Q: What does DFT-r2SCAN give for Rb2AuCuSe2 (C2/m) (+2% uniaxial strain along [100], other dimensions held)?
A: The computed band gap E$_{g}$ is 1.66 eV.

Task: estimate the rVV10 result for Sb$_{2}$S$_{3}$ (P$\bar{1}$).
Answer: atomic volume 28.6 Å³ per atom
Measurements on Sb2S3 (Pnma) find a volume of 24.41 Å³/atom (diffraction).

Task: estimate the DFT-HSE06 result for AgCuIn2Te4 (#82) (at 4 GPa) (remark: without LO-TO splitting).
Answer: highest Γ-point phonon frequency 194 1/cm

Q: What does DFT-HSE06 give for InAgAuNi (I$\bar{4}$m2)?
A: The atomic volume is 16.4 Å³ per atom.

Task: estimate the DFT-PBEsol result for Ni$_{7}$Ge (Fm$\bar{3}$m).
Answer: lowest optical-branch frequency at the BZ center (negative for an imaginary mode) 123.3 1/cm

Task: estimate the DFT-r2SCAN result for In3Al2As3Sb2 (R3m) (+1.5% biaxial strain in the (10-10) plane).
Answer: strain perpendicular to the (10$\bar{1}$0) plane -1.052 %

Task: estimate the DFT-r2SCAN result for InSn$_{2}$Au (I4/mmm).
Answer: c-axis resistivity scaling figure of merit (ρ$_{0λ}$) 9.139 10⁻¹⁶ Ω m²

Task: estimate the DFT-PBEsol result for NiRbPF$_{6}$ (P3).
Answer: incompressibility 8 GPa

Task: estimate the DFT-PBEsol result for Ag2VPO6 (C2/m) (at 6 GPa).
Answer: static dielectric constant ε$_{0}$ 15.8

Q: What does DFT-r2SCAN give for LuPd2Sn (Fm-3m) (remark: without LO-TO splitting)?
A: The highest Γ-point phonon frequency is 135 1/cm.

Task: estimate the PET-OMat-S (machine-learned potential) result for BiSrRb (P4/nmm).
Answer: lowest optical-branch frequency at the BZ center (negative for an imaginary mode) 29.08 1/cm

Task: estimate the PET-OMAD-S (machine-learned potential) result for Cd2Zn3Se5 (Imm2).
Answer: average lattice thermal conductivity at 300 K 5.722 W/(m·K) and directionally averaged lattice thermal conductivity at 300 K without isotope scattering 5.834 W/(m·K)

Q: What does SG4 give for CoSi$_{2}$ (I4/mcm) (lattice fixed to that of CoGe$_{2}$)?
A: The computed band gap E$_{g}$ is 0.00 eV.

Task: estimate the DFT-HSE06 result for Ga$_{2}$S$_{2}$Te (Cc) (uniaxial [100] strain of +3%, laterally clamped) (remark: doubtful: two programs disagree under PBEsol).
Answer: average nearest-neighbor distance ⟨d$_{NN}$⟩ 2.325 Å and d$_{min}$(S–first shell) 2.220 Å

Task: estimate the DD-RSH-CAM result for Sc$_{2}$LaF$_{3}$At$_{6}$ (Cm).
Answer: computed band gap E$_{g}$ 2.73 eV

Q: What does HISS give for PbCaF$_{6}$ (Fm$\bar{3}$m) (remark: doubtful: the k-points may have missed a band edge, or a crossing of bands)?
A: The computed band gap E$_{g}$ is 7.10 eV.

Task: estimate the DFT-PBEsol result for Mg2VO3 (Immm).
Answer: speed of sound (shear waves, polycrystal) 5.219 km s⁻¹ and Debye temperature derived from elastic moduli 816.1 K

Q: What does DFT-PBEsol give for VCo3S4 (P-43m)?
A: The speed of sound (longitudinal, polycrystalline) is 4.685 km s⁻¹, the speed of sound (shear waves, polycrystal) is 2.238 km s⁻¹ and the Debye temperature derived from elastic moduli is 297.0 K.

Task: estimate the mBJ result for PbCaK$_{2}$O$_{4}$ (P2/m).
Answer: reciprocal of the direction-averaged inverse hole effective mass 2.843 m_e

Q: What does DFT-r2SCAN give for Hf$_{3}$SSe$_{3}$Te$_{2}$ (P3m1) (remark: doubtful: it includes the strain energy of another functional's geometry)?
A: The formation energy per atom is -1.39 eV per atom.

Q: What does DFT-PBEsol give for Al$_{4}$Ga$_{2}$P$_{3}$As$_{3}$ (P3m1)?
A: The incompressibility is 78 GPa.

Q: What does PET-MAD-S 1.6 (machine-learned potential) give for Sn$_{5}$C$_{4}$Ge (I$\bar{4}$)?
A: The lowest optical-branch frequency at the BZ center (negative for an imaginary mode) is 97.91 1/cm, the average lattice thermal conductivity at 300 K is 33.05 W/(m·K), the phonon thermal conductivity κ$_{ph}$ in the plane normal to c at 300 K is 33.64 W/(m·K), the lattice thermal conductivity κ$_{L}$ along c at 300 K is 31.86 W/(m·K) and the directionally averaged lattice thermal conductivity at 300 K without isotope scattering is 37.37 W/(m·K).

Q: What does AM05 give for BiZrSc (I4/mmm)?
A: The formation energy per atom is -0.53 eV per atom.

Task: estimate the DFT-HSE06 result for WCa$_{3}$O$_{6}$ (C2/m) (uniaxial strain ∥ [100]: +1.5%).
Answer: computed smallest direct gap 4.592 eV

Q: What does PET-OMat-S (machine-learned potential) give for YCsTe$_{2}$ (P$\bar{3}$m1)?
A: The formation energy per atom is -1.39 eV per atom.

Task: estimate the HISS+SOC result for Zn$_{2}$GeSiN$_{4}$ (I$\bar{4}$2m).
Answer: computed smallest direct gap 4.193 eV

Task: estimate the rev-vdW-DF2 result for In$_{4}$P$_{3}$Sb (R3m).
Answer: elastic stiffness constant C$_{44}$ 21.50 GPa, Poisson's ratio (Voigt–Reuss–Hill average) 0.302, Vickers hardness (empirical model) 3.596 GPa, speed of sound (longitudinal, polycrystalline) 4.156 km s⁻¹, speed of sound (shear waves, polycrystal) 2.214 km s⁻¹ and Debye temperature derived from elastic moduli 240.3 K

Task: estimate the DFT-HSE06 result for InCuHf (P6$_{3}$mc).
Answer: N(E) within ~0.2 eV of E$_{F}$ 0.182 states/eV per atom

Q: What does r2SCAN+D3(BJ) give for Cu$_{3}$IrPt$_{2}$ (P4/mmm)?
A: The formation energy per atom is 0.00 eV per atom.

Task: estimate the DFT-r2SCAN result for TlRbCs$_{3}$Br$_{5}$ (P1).
Answer: incompressibility 13 GPa

Task: estimate the DFT-r2SCAN result for Sn$_{2}$CdZnBa$_{2}$ (C2/m).
Answer: calculated density 5.761 g/cm^3, average nearest-neighbor distance ⟨d$_{NN}$⟩ 3.051 Å, cell parameter a 21.46 Å, b-axis length 4.816 Å, unit-cell parameter c 8.354 Å and angle between the a and c axes of the conventional cell 112.9 degrees

Task: estimate the r2SCANh result for GaIn$_{5}$P$_{6}$ (P31m).
Answer: computed band gap E$_{g}$ 1.64 eV